Calculated properties

Task: estimate the PBEsol+D3 result for the (11-20) facet of ordered Hg0.75Zn0.25Te in R3m, rhombohedral (thickness t = 4.5 Å).
Answer: EA 3.28 eV

Q: What does M06-SX give for ordered MgTe0.5Se0.5 in P4/mmm, tetragonal?
A: The median energy of optical transitions is 5.962 eV.

Task: estimate the r²SCAN result for Cd5HgS5Se in Pm, monoclinic.
Answer: CBM effective mass 0.11 m_0

Q: What does r²SCAN give for In substituting for Ga in CaRh2GaSi in I4mm (1 in 5)?
A: The DOS near E_F (about ±0.4 eV) is 0.381 states/eV per atom.

Task: estimate the r²SCAN result for the (001) facet of CrPd5Au6 in Immm, orthorhombic (thickness t = 11.9 Å) (remark: not the ground state).
Answer: workfunction 5.19 eV

Q: What does MACE-MPA-0 (machine-learned potential) give for a neutral Ge vacancy (4-fold site) in Zr2Ge3SiN8 in Imm2 (28-atom cell, from the pure elements) (remark: doubtful: the cell, or its vacuum, may be too small for this result)?
A: The E_form is 3.83 eV.

Q: What does MACE-MPA-0 (machine-learned potential) give for the (110) facet of NbMo2Pt in Ama2, orthorhombic (thickness t = 8.2 Å)?
A: The surface formation energy is 2.44 J m⁻².

Task: estimate the r2SCAN+rVV10 result for Fe substituting for Cu (site 1 of 2) in La3Cu2BiO8 in P4mm (1 in 4) (remark: doubtful).
Answer: spin polarization near E_F 12.65 % and net spin magnetic moment per cell 3.046 μ_B

Q: What does PBEsol+SOC give for DyCuOSe in P4/nmm (remark: not the ground state)?
A: The calculated E_gap is 0.00 eV.

Q: What does PBEsol+DMFT give for an Ir dopant on a Pt site (site 3 of 5) in Mn3Pt12Ga in P4/mmm, tetragonal (doped with 8.33% iridium)?
A: The largest persistent d-electron local moment in the paramagnet is 3.876 μ_B and the largest instantaneous d-shell moment m_inst is 3.993 μ_B.

Task: estimate the PBEsol result for a neutral Mn-on-In antisite (site 2 of 2) in MnPt12In3 in P4/mmm, tetragonal (32-atom supercell, referenced to the pure elements).
Answer: E_form 0.40 eV

Task: estimate the r²SCAN result for the (001) facet of IrNi in I41/amd, tetragonal (thickness t = 5.6 Å).
Answer: surface formation energy 3.12 J m⁻²

Task: estimate the r2SCAN-L result for a neutral vacancy on the Sr sublattice in SrMgCu2 in P63/mmc, hexagonal (32-atom supercell, referenced to the pure elements) (remark: doubtful: it includes the strain energy of another functional's geometry).
Answer: E_form 2.44 eV

Q: What does r2SCAN+D3(BJ)-ATM give for a vanadium dopant on a Cu site in stannite Cu2HgSnTe4 (1 in every 8 substituted) (remark: doubtful: the moment doesn't fit the electron count, so bands are partly filled on this k-mesh)?
A: The net spin magnetic moment per cell is 3.491 μ_B and the highest spin magnetic moment among all atomic sites is 2.670 μ_B.

Task: estimate the r²SCAN result for MgHgSe2 in I-42d.
Answer: volume per atom 27.8 Å3/atom

Task: estimate the rVV10 result for a sheet of LuSbI6 in C2 (2 layers).
Answer: EA 3.83 eV

Task: estimate the PBEsol result for the (101) facet of BaCaPt in P4/nmm, tetragonal (thickness t = 12.2 Å) (remark: doubtful).
Answer: DOS near E_F (about ±0.2 eV) 0.491 states/eV per atom

Q: What does PBEsol give for the (100) facet of Pb7S3Se4 in C2/m, monoclinic (thickness t = 8.6 Å)?
A: The ionization potential (IP) is 4.48 eV.

Q: What does r²SCAN give for Mg2NbN3 in C2/c?
A: The D_calc is 4.158 g/cm³, the ⟨d_NN⟩ is 2.006 angstrom, the lattice parameter along the a axis is 9.471 angstrom, the b-axis lattice constant is 6.145 angstrom, the lattice parameter c is 5.696 angstrom and the lattice angle β of the conventional cell is 117.8 deg.

Task: estimate the HSE06 result for the (11-20) facet of Ni2Au3CuSn6 in P-31m, trigonal (thickness t = 7.2 Å).
Answer: calculated E_gap 0.00 eV

Q: What does HSE06 give for a (10-10)-oriented slab of LiTl2TiCl6 (~12 Å thick, indexed on the ordered crystal's axes, outermost Cl replaced by F)?
A: The ionization potential (IP) is 5.73 eV.

Q: What does r²SCAN give for NaBGeO4 in I-4, tetragonal?
A: The calculated min. direct gap is 5.629 eV.

Task: estimate the HSE06 result for the (110) facet of BaAg3Sb2 in C2/m, monoclinic (thickness t = 13.2 Å).
Answer: workfunction 3.51 eV

Task: estimate the r2SCAN+rVV10 result for the (11-20) facet of Ni2AgIn2 in P-3m1, trigonal (thickness t = 8.6 Å).
Answer: calculated E_gap 0.00 eV

Task: estimate the r2SCAN+SOC result for a neutral vacancy on the Ta sublattice in Ti4TaC4 in I4/m, tetragonal (36-atom supercell, referenced to the pure elements) (remark: doubtful: it includes the strain energy of another functional's geometry).
Answer: E_form 4.64 eV

Q: What does PBEsol give for a neutral vacancy on the Au sublattice in BaMgAu2Ga in I-4m2, tetragonal (25 atoms per supercell)?
A: The DOS near E_F (about ±0.4 eV) is 0.544 states/eV per atom.

Q: What does HSE06 give for the (10-11) facet of Mg6Pt2Ag in P-3m1, trigonal (thickness t = 3.6 Å)?
A: The workfunction is 3.38 eV.

As measured, KN3 (I4/mcm) has a bulk modulus of 18.6 GPa (powder, X-ray equation of state).
Q: What does LDA give for tetragonal KN3?
A: The B_0 is 35 GPa.

Q: What does r²SCAN give for the (11-20) facet of YNi4ZnSn2 in R-3m, rhombohedral (thickness t = 10.5 Å)?
A: The ⟨d_NN⟩ is 2.503 angstrom, the separation of the film's two opposite outermost atomic planes is 8.787 angstrom and the shortest interatomic distance d_min is 2.370 angstrom.

Q: What does HSE06+D3 give for TeSe2 in C2 (remark: doubtful)?
A: The directionally averaged hole effective mass (harmonic mean) is 0.331 m_0.

Q: What does BEEF-vdW give for a neutral As-on-Ti antisite in a sheet of Ti2SiAsTe2 (24-atom supercell, referenced to the pure elements) (remark: doubtful: it includes the strain energy of another functional's geometry)?
A: The E_form is 3.45 eV.

Q: What does SevenNet-0 (machine-learned potential) give for the (11-20) surface of NiCuAl3 in R3m (8.3 Å film)?
A: The surface formation energy is 1.10 J m⁻².